First-principles data

- (100)-oriented orthorhombic Sn surface in Imma, 14.4-Å-thick slab: PBE mean distance to the nearest neighbour 3.035 Å, distance between the film's outermost nuclei 11.27 Å, shortest distance between two atoms 3.026 Å
- NiSi, (100) slab, approx. thickness 8 Å, Al instead of the outermost Si: PBE work function 4.2 eV
- monoclinic SnPtSe4 in P21/m, nanosheet, thickness of 2 layers: HSE06@PBE computed smallest direct gap 1.400 eV
- (100)-oriented orthorhombic FeCoB2 surface in Pmn21, 9.0-Å-thick slab: PBE magnetic moment 0.3 μB per atom
- trigonal ordered In0.25Ga0.75Te in P3m1, Pb at the Ga position (Pb(Ga)) (site 1 of 3), 1/12 substitution: rev-vdW-DF2 (remark: doubtful: the moment doesn't fit the electron count, so bands are partly filled on this k-mesh) net spin moment of the cell 0.762 μB, largest spin moment on one atom 0.080 μB
- In3Ga3S2Se4, Cl at the S position (Cl(S)) (next to 2 Ga and 1 In) in a sheet, 25% Cl doping: PBE+D3 computed widest gap near the Fermi level 1.492 eV, computed gap between filled and empty levels 0.000 eV
- Ti2ZnSi in Pmmm: PBEsol (remark: doubtful) mean Fermi velocity 3.007 10⁵ m/s
- orthorhombic LaB4C2 in Amm2, Cl at the C position (Cl(C)), 1/8 substitution: r²SCAN (remark: doubtful: it includes the strain energy of another functional's geometry) substitution energy 0.6 eV
- Zn2Al5 in C2/m, Hg substituting for Zn, 1 in 10: PBE density of states within about 0.4 eV of the Fermi level 0.358 states/eV per atom
- monoclinic Hf2ZrS4Se2 in C2/m: vdW-DF-C09 volume 23 Å³ per atom
- δ′-NbN in P63/mmc, (10-10) surface, 10.3 Å film: PW91 work function 3.7 eV; vs experiment: NbN (phase not stated): work function = 3.92 eV
- Ba2YTaO6 in Fm-3m: HSE06@PBE computed band gap 5.2 eV; vs experiment: band gap = 4.6 eV (powder, diffuse reflectance)
- 2H-CuInO2 in P63/mmc, neutral Cu-site vacancy (V(Cu)), 32 atoms per supercell: PBEsol computed widest gap near the Fermi level 0.710 eV, computed gap between filled and empty levels 0.000 eV
- C14 ScFe2 in P63/mmc, Cu substituting for Fe (site 1 of 2), 12.5% Cu: r²SCAN density of states within about 0.4 eV of the Fermi level 0.666 states/eV per atom, spin polarisation near the Fermi level -29.59 %, net spin moment of the cell 11.9 μB, largest spin moment on one atom 2.348 μB
- orthorhombic InGaAsP in I212121: PBEsol density 5.036 g/cm³, mean distance to the nearest neighbour 2.444 Å, lattice constant a 5.748 Å, lattice constant b 5.752 Å, lattice constant c 11.59 Å, mean distance from P to its 4 nearest neighbours 2.458 Å
- cubic Ta6SnSb in Pm-3: PBE density 14.70 g/cm³, mean distance to the nearest neighbour 2.725 Å, lattice constant a 5.311 Å, mean distance from Sb to its 12 nearest neighbours 2.966 Å, mean distance from Sn to its 12 nearest neighbours 2.971 Å